Computed values

According to HSE03, MnTa3 (space group No. 65) has a volume per atom of 16.3 Å³/atom.
At the optB86b-vdW level, ordered InSe0.75S0.25 (space group No. 160) shows a computed band gap of 0.43 eV.
According to HSE06 hybrid DFT, O5Sr2W (space group No. 15) ((001) in-plane biaxial strain of +2.4%) has a maximum first-shell W–neighbour separation r_max of 1.918 Å and a lattice strain perpendicular to the (001) planes of -1.099 %.
According to AM05, Cu2S4TiZn (space group No. 121) has a polycrystalline shear modulus in the Voigt-Reuss-Hill approximation of 19.12 GPa, a Young's modulus E in the Hill approximation of 53.14 GPa, an elastic tensor component C11 of 100.6 GPa, an elastic tensor component C12 of 74.14 GPa and an elastic tensor component C13 of 68.93 GPa.
At the SevenNet-0+D3(BJ) (machine-learned potential) level, ordered GaSe0.75S0.25 (space group No. 186) ((0001) in-plane biaxial strain of +2.4%) (remark: without LO-TO splitting) shows a maximum zone-center phonon frequency (no LO-TO splitting) of 281 cm-1. In experiments on unstrained GaSe0.75S0.25 (alloy, P-6m2), the highest zone-centre phonon is 324.9 cm⁻¹ (300 K, Raman scattering).
At the PBEsol+DMFT level, Ca3Fe2O9Pb (space group No. 164) (using the Ba3Fe2PbO9 cell parameters) shows a largest long-lived d-shell local moment in the paramagnetic state of 3.807 μB and a largest instantaneous d-shell moment m_inst of 3.962 μB.
According to PET-MAD-S 1.6 (machine-learned potential), BiLi2ScTe4 (space group No. 10) has a volume per atom of 28.1 Å³/atom.
According to AM05, NiAs-type NbS (space group P63/mmc) (+3% biaxial strain in the (10-10) plane) (remark: without LO-TO splitting) has a maximum zone-center phonon frequency (no LO-TO splitting) of 369 cm-1.
According to PET-OMat-S (machine-learned potential), Rh10SnPb (space group C2/m) (remark: without LO-TO splitting) has a maximum zone-center phonon frequency (no LO-TO splitting) of 214 cm-1.
According to r2SCAN+rVV10, Ru5Si4Ti (space group No. 123) has a N(E) within ~0.2 eV of E_F of 0.221 states/eV per atom.
At the r2SCAN meta-GGA level, Cd5SSe4 (space group I-4) shows an orientationally averaged effective hole mass (harmonic average) of 0.255 m₀.
According to B1WC, Ti4Pt4In2BiSb (space group I-4) has a computed band gap of 1.54 eV.
At the DFT-LDA level, C54 Al2Ru (ε_biax = +1% in the (100) plane, all other strains zero) shows a ΔE vs. the undeformed cell of 3.708 meV/atom and a mean in-plane stress (negative in compression) of 4.442 GPa.
At the r2SCAN+D3(BJ) level, BiSb3Te6 (space group No. 8) shows a mean bond length at the Sb site for 6-fold coordination of 3.084 Å and a mean bond length at the Bi site for 6-fold coordination of 3.137 Å.
At the M06 level, O4Zn2Zr (space group No. 55) shows a computed E_g^dir of 5.148 eV.
At the HSE06 hybrid DFT level, AgBaIn2 (space group No. 160) (remark: without LO-TO splitting) shows a maximum zone-center phonon frequency (no LO-TO splitting) of 145 cm-1.
According to r2SCAN+rVV10, AlBaPdSi2 (space group No. 119) has a computed band gap of 0.00 eV.
According to r2SCAN+D4, Rb4HClBr2 (space group P2/m) (-3% uniaxial strain along [001], other dimensions held) has a ΔE vs. the undeformed cell of 2.541 meV/atom and a uniaxial stress (+ tensile, − compressive) of -0.765 GPa.
According to r2SCAN meta-GGA, CsNbO3 (space group No. 160) (using the TlNbO3 cell parameters) (remark: without LO-TO splitting) has a maximum zone-center phonon frequency (no LO-TO splitting) of 607 cm-1.
At the GGA-PBEsol level, AgCuY (space group No. 107) shows a N(E) within ~0.2 eV of E_F of 0.422 states/eV per atom, a Fermi velocity averaged over the Fermi surface of 5.649 10⁵ m/s, a polycrystalline shear modulus in the Voigt-Reuss-Hill approximation of 31.56 GPa, a Young's modulus E in the Hill approximation of 84.81 GPa, an elastic tensor component C11 of 109.4 GPa and an elastic tensor component C12 of 73.88 GPa.
According to r2SCAN meta-GGA, Ti6CN5 (space group P-6m2) has a computed band gap of 0.00 eV.
According to DFT-LDA, Zr2BiSb (space group R3m) (-2.25% uniaxial strain along [0001], other dimensions held) has a N(E) within ~0.2 eV of E_F of 0.308 states/eV per atom and a Fermi velocity averaged over the Fermi surface of 3.044 10⁵ m/s.
According to HSE06 hybrid DFT, GeAs2 (space group Pa-3) has a N(E) within ~0.4 eV of E_F of 0.276 states/eV per atom.
According to r2SCAN meta-GGA, InAl2GaPSb3 (space group Cm) has a density ρ of 4.677 g/cc, a mean distance to the closest neighbouring atom of 2.545 Å, a cell length a of 8.628 Å, a unit cell dimension b of 8.604 Å, a c-axis lattice parameter of 6.072 Å and a cell angle beta (conventional cell) of 90.29 deg.